Computed values

[HSE06 hybrid DFT] Ba2SnTiO6 (Fm-3m), -3% uniaxial strain along [110]: ρ = 6.819 g/cm3, mean NN distance = 2.135 Å, shortest Sn–neighbor distance in the first coordination shell = 2.051 Å, maximum first-shell bond length around tin = 2.091 Å, avg. transverse strain εT = 0.787 %
[PBEsol+DMFT] Ru5Cu2Ni (R-3m): largest lasting magnetic moment of any d shell in the paramagnetic regime = 0.522 μ_B, maximum instantaneous local moment of a d shell = 1.673 μ_B, quasiparticle mass enhancement 1/Z = 1.413
[MACE-MPA-0 (machine-learned potential)] Hf2FeCo (#123): bulk modulus B = 142 GPa
[HSE06+D3(BJ)] TaS2 (#166), uniaxial strain ε = -3% along [11-20]: calculated band gap = 0.0 eV
[DFT (PBEsol)] AgAlS2 (#33), uniaxial strain ∥ [001]: +3%, transverse dimensions constant: ΔE vs. the undeformed cell = 7.226 meV per atom, longitudinal stress in uniaxial tension (+) or compression (−) = 3.671 GPa
[HSE06 hybrid DFT] Cu2ZnSiSSe3 (#8): calculated band gap = 1.8 eV
[DFT (PBEsol)] Rb2KAu3Bi2 (#166): formation enthalpy = -0.3 eV atom⁻¹
[DFT (PBEsol)] Mn3AgAl4 (#47): N(E) within ~0.2 eV of EF = 0.884 states/eV per atom, spin polarization ratio near the Fermi energy = -51.66 %, maximum site-projected spin moment = 1.714 μ_B
[r2SCAN meta-GGA] TiSn3S6Se2 (#5): average electron effective mass = 0.47 m_e
[DFT-LDA] SbSO (#139), under 2 GPa pressure: atomic volume = 17 Å³ per atom
[rev-vdW-DF2] SiI3 (#148) (remark: doubtful: two programs disagree under rev-vdW-DF2): atomic volume = 41 Å³ per atom; vs observed: volume 40.90 Å³/atom (173 K, diffraction)
[DFT (PBEsol)] CaCo2Sn2 (#139): bulk modulus B = 87 GPa
[r2SCAN meta-GGA] V5Se2S2 (C2/m), +2.4% biaxial strain in the (001) plane: calculated band gap = 0.0 eV
[r²SCAN+SOC] Ti2TaVGe2 (#71): atomic volume = 16 Å³ per atom
[DFT (PBEsol)] Mn13Co2 (#12) (remark: doubtful): unit cell dimension a = 10.43 Å, b lattice parameter = 3.457 Å, lattice parameter c = 8.879 Å, ρ = 8.805 g/cm3, mean NN distance = 2.414 Å, β (conventional cell) = 101.4 deg
[MS0] Sn2ZnS2Se (#36) (remark: doubtful: it includes the strain energy of another functional's geometry): formation enthalpy = -0.4 eV atom⁻¹